Computed values

Al3As2Sb in #156 | DFT (PBEsol) | volume 25 Å³ per atom
GaB3N2P2 in #187 | rev-vdW-DF2 | volume 14 Å³ per atom
BiAlO3 in R3m | rSCAN | volume 13 Å³ per atom
Ti2Zr3Ge3 in #193 | PET-OMat-S (machine-learned potential) | volume 18 Å³ per atom
thiospinel V2CuS4, pressure: 1.5 GPa | DFT (PBEsol) | volume 16 Å³ per atom
phosgenite-type Pb2CO3Br2, pressure: 5 GPa | DFT (r2SCAN) | volume 18 Å³ per atom [expt.: Pb2CO3Br2 (P4/mbm) at ambient pressure: volume 19.67 Å³/atom (diffraction)]
rutile NbO2 | DFT (PBEsol) | volume 12 Å³ per atom [expt.: NbO2 (I41/a): volume 11.71 Å³/atom (diffraction)]
CrZr5Sb2 in #140 | DFT (PBE) | volume 22 Å³ per atom
RuTiSr2O6 in #87 | SevenNet-l3i5 (machine-learned potential) | volume 12 Å³ per atom
MnGaGe in P4/nmm, -0.5% biaxial strain in the (100) plane | DFT (PBE) | volume 15 Å³ per atom
TiS2 in #122 | MACE-MPA-0 (machine-learned potential) | volume 27 Å³ per atom [expt.: TiS2 (C2/m): volume 39.12 Å³/atom (diffraction)]
WNbO4 in #65, under uniaxial strain of +0.75% in the [100] direction | PET-OMAD-S (machine-learned potential) | volume 11 Å³ per atom
NbYO4 in #115 | DFT (PBEsol) | volume 11 Å³ per atom [expt.: NbYO4 (C2/c): volume 12.36 Å³/atom (diffraction)]
HfZrN2 in P-6m2, -0.8% biaxial strain in the (0001) plane | PET-OMat-S (machine-learned potential) | volume 12 Å³ per atom
Cu2SeSO8 in #38, biaxially strained by -2% in the (001) plane | DFT (PBEsol) | volume 11 Å³ per atom
La3Ru4Fe4B6 in Fmm2 | DFT (PBEsol) | volume 13 Å³ per atom
TiRuO3 in R3c | PET-OMat-S (machine-learned potential) | volume 10 Å³ per atom
low cristobalite (SiO2), under uniaxial strain of +1% in the [110] direction | Vashishta (force field) | volume 14 Å³ per atom [expt.: unstrained SiO2 (P41212): volume 14.27 Å³/atom (diffraction)]
ZrSiC2 in #156 | PET-OMat-S+D3(BJ) (machine-learned potential) | volume 13 Å³ per atom
Au2O3Br in #166 | DFT (PBEsol) | volume 16 Å³ per atom
Al2Li3Sb2 in #12 | DFT (PBE) | volume 22 Å³ per atom
Sn2Ag5Zr in #25 | DFT (r2SCAN) | volume 20 Å³ per atom
covellite CuS | r²SCAN+D3(BJ) | volume 16 Å³ per atom [expt.: volume 17.04 Å³/atom (diffraction)]
Pd, under uniaxial strain of +0.5% in the [111] direction | DFT (r2SCAN) | volume 15 Å³ per atom [expt.: unstrained Pd (Fm-3m): volume 14.71 Å³/atom (diffraction)]
NbTaO5 in #63, pressure: 4 GPa | DFT (PBEsol) | volume 18 Å³ per atom
PbSi4C3Ge2 in R3m, at 2 GPa | GFN1-xTB (tight binding) | volume 16 Å³ per atom
CuZr in Pm-3m, +1.5% biaxial strain in the (111) plane | DFT (PBEsol) | volume 17 Å³ per atom
Al2BiScO6 in #121, pressure: 5 GPa | DFT (LDA) | volume 10 Å³ per atom
Zn2SnO3 in #8 | RPBE | volume 17 Å³ per atom
Zn3K2N2Te in #191, pressure: 0.5 GPa | BLYP | volume 26 Å³ per atom
CuNi3 in #139, under uniaxial strain of +1.5% in the [110] direction | DFT (PBE) | volume 11 Å³ per atom
ordered WS1.25Se0.75 in #6 | PBE+D3(BJ) | volume 18 Å³ per atom